DFT results

compound; symmetry; theory; remark; result; lab value
GaAl2N3; P-3m1; LDA; -; calculated smallest direct gap 4.071 eV; GaAl2N3 (alloy, P63mc): band gap = 4.87 eV (film, optical transmittance and reflectance)
MnZrCa2O6; Fm-3m; vdW-DF; "not the ground state; doubtful: it includes the strain energy of another functional's geometry"; formation energy from the elements -2.95 eV/atom; -